Simulation summary

(11-20) InGa3AlP5 surface [R3m], 3.9 Å thick film | PBEsol | ionization energy: 5.67 eV
GeSi2N4 [Pm], carbon-for-nitrogen substitution (site 4 of 8), site fraction 1/16 | HSE03 | computed largest eigenvalue gap in the neighborhood of the Fermi level: 2.628 eV | computed highest occupied to lowest unoccupied eigenvalue gap: 1.871 eV | total magnetic moment per cell: 1 μB | maximum site-projected spin moment: 0.382 μB
Ga2AlP3, film, in (010) orientation,, approx. thickness: 12 Å, orientation: {110} (parent cubic basis) | PBE | computed band-gap energy: 1.20 eV
LaTiSi2 [Pmn21], (100) surface, 5.6 Å film | PBEsol | E_surf: 1.25 J m-2
CdZnCl4 [C2/m] | HSE06@PBE | computed lowest direct band-gap energy E_dir: 5.171 eV
Ni3IrGe2Si2 [I4mm] | SevenNet-0 (machine-learned potential) | highest Γ-point phonon frequency of the simulation cell: 295.7 cm⁻¹
(111) γ′-TaCo3 surface, 6.2 Å thick film | r2SCAN | work function: 5.04 eV
HfSnS4, (110) film, about 8 Å thick ({100} on the underlying cubic axes), with Se for the outermost S | PBEsol | conduction band minimum below the vacuum level: 5.31 eV
Pt, (111) film, about 14 Å thick, with Ru for the outermost Pt | PBEsol | average nearest-neighbor distance ⟨d_NN⟩: 2.680 angstrom | thickness excluding van der Waals radii: 11.05 angstrom | distance from a substituent to the closest unsubstituted atom of the slab: 2.637 angstrom
Mg2ZnO3 [P2_1/m], neutral vacancy on the oxygen sublattice (next to 3 Mg and 3 Zn), 24 atoms per supercell, pure elements as reference | SevenNet-0 (machine-learned potential) | formation energy E_f: 5.47 eV
GeBi2Sb2Te7 [P3m1], neutral Sb vacancy (site 2 of 2), 36-atom cell, from the pure elements | PET-OMAD-S (machine-learned potential) (remark: doubtful: it includes the strain energy of another functional's geometry) | formation energy E_f: 1.54 eV
Mg2Zn2STe3 [Pmm2] | LDA | E_f: -0.66 eV atom⁻¹
alpha-GeS, two-dimensional structure, 2-layer | PBE0@PBE | ionization energy: 5.62 eV; vs measured: GeS (orthorhombic (GeS-type, Pnma)): ionisation energy 5.7 eV (photoemission)
AlB3P2As2 [R3m] | PET-OMAD-S (machine-learned potential) (remark: without LO-TO splitting) | maximum zone-center phonon frequency (no LO-TO splitting): 744 cm⁻¹
zinc-blende CdS [F-43m], neutral vacancy on the cadmium sublattice, S-rich limit, 32-atom supercell | PBEsol | formation energy E_f: 2.81 eV
α-MoO3 [Pnma], sheet, 2 layers | vdW-DF-C09 | ionization energy: 8.35 eV; vs measured: MoO3 (Pnma): ionisation energy 9.5 eV
(11-20) Zn5SeTe4 surface [R3m], 6.4 Å thick film | r2SCAN | E_surf: 0.33 J m-2
Mn2CrO4 [C2/c], nitrogen-for-oxygen substitution (next to 2 Cr and 2 Mn), site fraction 1/16 | r2SCAN | total magnetic moment per cell: 6.998 μB | maximum site-projected spin moment: 4.372 μB
CsRb5Au2Ge8 [Pmm2] | HSE06@PBE | computed band-gap energy: 1.30 eV
SiGe [P-6m2], indium-for-silicon substitution (next to 4 Ge), 25% In doping | HSE06 | computed highest occupied to lowest unoccupied eigenvalue gap: 0.000 eV
(110) B1 ZrN surface, 9.8 Å thick film | PBEsol | mean density of states in a window of roughly ±0.2 eV centred on E_F: 0.324 states/eV per atom
(11-20) CdHgZn2S4 surface [P3m1], 9.8 Å thick film | PBEsol | ionization energy: 5.80 eV
WSiC2 [R3m] | PBEsol | mean density of states in a window of roughly ±0.2 eV centred on E_F: 0.395 states/eV per atom | mean Fermi speed: 3.427 10⁵ m/s
(001) VW2Si6 surface [Immm], 14.3 Å thick film | PBEsol | average nearest-neighbor distance ⟨d_NN⟩: 2.547 angstrom | geometric slab thickness excluding atomic radii: 12.56 angstrom | shortest interatomic distance: 2.502 angstrom